First-principles data

| compound | symmetry | system | theory | remark | result | experiment |
|---|---|---|---|---|---|---|
| β-NaFeO2-type magnesium silicon nitride | - | - | HSE06+D3(BJ) | - | calculated smallest direct gap 6.173 eV | MgSiN2 (Pna21): smallest direct gap 6.35 eV (film, optical transmittance) |
| perovskite KZnF3 | Pm-3m | -2.25% uniaxial strain along [001], other dimensions held | PET-OMat-S (machine-learned potential) | - | energy relative to the unstrained cell 2.906 meV/atom; uniaxial stress, positive in tension -3.024 GPa | - |
| rock-salt LiCl | Fm-3m | at 6 GPa | LDA | - | calculated smallest direct gap 6.952 eV | LiCl (Fm-3m) at ambient pressure: band gap 9.33 eV |
| CSiO4 | P321 | - | r²SCAN | - | hole mass (harmonic mean over directions) 1.625 m_e | - |
| MgCd2S3 | P3m1 | - | PBEsol | - | density 3.977 g/cm³; mean distance to the nearest neighbour 2.484 Å; lattice constant a 4.086 Å; lattice constant c 9.974 Å; mean distance from the Cd site to its 4 nearest neighbours 2.519 Å | - |
| Mo2S2SeTe | Pm | - | vdW-DF | - | mean electron mass 0.71 m_e | - |
| cobalt(II) iodide (CoI2) | P-3m1 | pressurized to 0.5 GPa | rev-vdW-DF2 | - | net moment 0.3 μB/atom | - |
| ordered GaTe0.5Se0.5 | Cm | shear strain of +4.5% between the [100] and [010] directions | LDA | - | density of states within about 0.2 eV of the Fermi level 0.019 states/eV per atom; energy relative to the unstrained cell 3.982 meV/atom; shear stress 1.073 GPa | - |
| wurtzite AlP | P63mc | - | PET-OMat-S (machine-learned potential) | - | bulk modulus 83 GPa | AlP (F-43m): bulk modulus 95 GPa |
| ordered Ta0.125Nb0.875C | P2/m | - | PBEsol | - | density of states within about 0.4 eV of the Fermi level 0.353 states/eV per atom | - |
| SnSiSSe3 | - | two-dimensional structure, cell parameters taken from SnGeSSe3 | PBEsol | - | lowest optical phonon at the zone centre (negative if imaginary) 85.69 cm⁻¹ | - |
| NbWHf2O8 | Pm | cell parameters taken from NbWTi2O8 | vdW-DF | - | density of states within about 0.4 eV of the Fermi level 0.314 states/eV per atom | - |
| iron monoaluminide (FeAl) | Pm-3m | - | PBE | - | net moment 0.3 μB/atom | - |
| BaSrV2O6 | P-6m2 | non-spin-polarized | r²SCAN | doubtful: the cell may not be fully relaxed | density of states within about 0.2 eV of the Fermi level 0.170 states/eV per atom | - |
| ε-TiH2 | I4/mmm | +1.6% biaxial strain in the (001) plane, other dimensions held | PBEsol | - | lowest optical phonon at the zone centre (negative if imaginary) 1090 cm⁻¹ | - |
| antiperovskite Mn3PdN | - | - | PBE | not the ground state | volume 13 Å³/atom | volume 12.60 Å³/atom (diffraction) |
| NiAs-type titanium monoantimonide | P63/mmc | - | PBEsol | - | density 6.611 g/cm³; mean distance to the nearest neighbour 2.774 Å; lattice constant a 3.982 Å; lattice constant c 6.206 Å; mean distance from the Ti site to its 8 nearest neighbours 2.856 Å | a = 4.07, c = 6.306 Å (NiAs type) |
| Hf2ZrRuN4 | Pmmm | -0.8% (001) biaxial strain | r²SCAN | - | density of states within about 0.2 eV of the Fermi level 0.337 states/eV per atom; energy relative to the unstrained cell 2.539 meV/atom; mean in-plane stress, positive in tension -4.316 GPa | - |
| Li2TiWO6 | P4/m | - | revPBE | - | energy of formation -2.4 eV/atom | - |
| α-silver antimony sulfide | C2/c | uniaxial strain ε = -0.75% along [001] | PBE0@PBE | - | calculated band gap 2.8 eV | unstrained AgSbS2 (miargyrite, C2/c): band gap 1.7 eV |
| BO2N | - | two-dimensional structure, in-plane uniaxial ε = -0.5%, ⊥ shortest lattice translation | PBE0@PBE | doubtful | ionization energy 9.1 eV | - |
| ordered CdSe0.5Te0.5 | R3m | - | PBEsol | - | volume 31 Å³/atom | - |
| KNaH2S2 | Pm | -1.5% (001) biaxial strain | PET-OMat-S (machine-learned potential) | - | volume 21 Å³/atom | - |
| YLi3 | Fm-3m | - | SevenNet-0 (machine-learned potential) | - | volume 24 Å³/atom | - |